formula & symmetry & system & expt. & functional & remark & result \\
\hline
CaCdF4 & P4/mmm & -1.6% biaxial strain in the (100) plane & - & revPBE & - & directionally averaged hole effective mass (harmonic mean) 2.035 m0 \\
O5SbTa & Amm2, no. 38 & - & - & MACE-MPA-0+D3(BJ) (machine-learned potential) & - & softest optical mode frequency at q = 0 (negative if unstable) 40.50 cm^-1 \\
AlGaN3Sc & I4mm, no. 107 & under biaxial strain of -1% in the (001) plane & - & DFT-HSE06 & - & theoretical energy gap 1.94 eV \\
ordered Ba0.5Sr0.5HfO3 & P4/mmm, no. 123 & under biaxial strain of +0.8% in the (110) plane & - & DFT-PBEsol & - & energy relative to the unstrained structure 0.365 meV atom⁻¹; average in-plane stress (tensile positive) 2.645 GPa \\
CSi7 & Amm2, no. 38 & under biaxial strain of -3.6% in the (001) plane & - & DFT-r2SCAN & - & a 3.513 Å; lattice parameter b 7.090 Å; unit-cell edge length c 10.66 Å; density ρ 2.609 g/cm3; average nearest-neighbor distance 2.113 Å; shortest Si–X distance (X in the first shell) 1.968 Å \\
MgSSeSn & R3m, no. 160 & - & - & PET-MAD-S 1.6 (machine-learned potential) & - & ΔE_f -0.95 eV per atom \\
AsInPTl & Pmm2, no. 25 & - & - & DFT-r2SCAN & - & average volume per atom 27.9 Å3/atom \\
Cd5MgS3Se3 & P3m1, no. 156 & - & - & SevenNet-0 (machine-learned potential) & - & softest optical mode frequency at q = 0 (negative if unstable) 23.33 cm^-1 \\
B3 AlAs & - & -4.5% equibiaxial strain in (001), other strain components zero & - & CHGNet 0.3.0+D3(BJ) (machine-learned potential) & - & energy relative to the unstrained structure 48.07 meV atom⁻¹; average in-plane stress (tensile positive) -8.755 GPa \\
Cu6SbAsSe8 & Amm2 & +0.75% biaxial strain in the (001) plane & - & DFT-r2SCAN & - & longest As–X distance (X = first-shell neighbor) 2.488 Å; (001) out-of-plane strain -0.963 % \\
ordered Sn0.25Si0.25Ge0.5 & P-4m2, no. 115 & -3% uniaxial strain parallel to [100] & - & rSCAN & - & energy relative to the unstrained structure 8.976 meV atom⁻¹; uniaxial tensile stress (negative in compression) -3.940 GPa \\
ordered Ga0.5Al0.5P & Pmc21, no. 26 & -1.2% uniaxial strain parallel to [001] & - & SevenNet-l3i5 (machine-learned potential) & - & energy relative to the unstrained structure 1.353 meV atom⁻¹; uniaxial tensile stress (negative in compression) -1.720 GPa \\
Ba2Cl2O & Cmmm, no. 65 & - & - & DFT-r2SCAN & doubtful & directionally averaged hole effective mass (harmonic mean) 3.036 m0 \\
AgBiO2 & C2/c, no. 15 & constrained to the NaBiO2 lattice & - & DFT-PBE & - & average nearest-neighbor distance 2.225 Å; ⟨d_NN⟩ (Ag site, 6-fold coordination) 2.581 Å \\
cubic perovskite O3PbSn & - & - & O3PbSn (Fd-3m): volume 15.39 Å³/atom (diffraction) & DFT-PBEsol & - & average volume per atom 13.6 Å3/atom \\
rock-salt AsIn & - & - & - & LDA (VWN) & doubtful: it includes the strain energy of another functional's geometry & ΔE relative to the ZB phase 127.8 meV atom⁻¹ \\
rutile ZnF2 & P42/mnm & +1.5% uniaxial strain along [001] & - & PBE+D3 & - & energy relative to the unstrained structure 0.885 meV atom⁻¹; uniaxial tensile stress (negative in compression) 1.623 GPa \\
trigonal Te & P3221 & +1.6% biaxial strain in the (0001) plane & - & rev-vdW-DF2 & - & softest optical mode frequency at q = 0 (negative if unstable) 82.24 cm^-1 \\
Ga3GdO6 & Cm, no. 8 & - & - & DFT-PBEsol & - & average volume per atom 12.1 Å3/atom \\
ZrCrCu6 & Pmm2 & - & - & DFT-PBE & doubtful & density of states within about 0.2 eV of the Fermi energy 0.593 states/eV per atom; largest atomic spin magnetic moment 3.191 μB \\
GeS4Sb2 & - & 2D sheet, both in-plane lattice constants changed by -1% & - & DFT-r2SCAN & doubtful & VBM depth below vacuum 5.02 eV \\
SnGe2Te3 & I4/mmm & at 6 GPa & - & DFT-r2SCAN & - & theoretical energy gap 0.00 eV \\
CoNiSi4 & C2/m & -1.6% biaxial strain in the (001) plane & - & DFT-PBEsol & - & density of states within about 0.4 eV of the Fermi energy 0.175 states/eV per atom; energy relative to the unstrained structure 5.768 meV atom⁻¹; average in-plane stress (tensile positive) -4.690 GPa \\
Al2As3B4N3 & Amm2, no. 38 & - & - & LAK & - & directionally averaged hole effective mass (harmonic mean) 0.589 m0 \\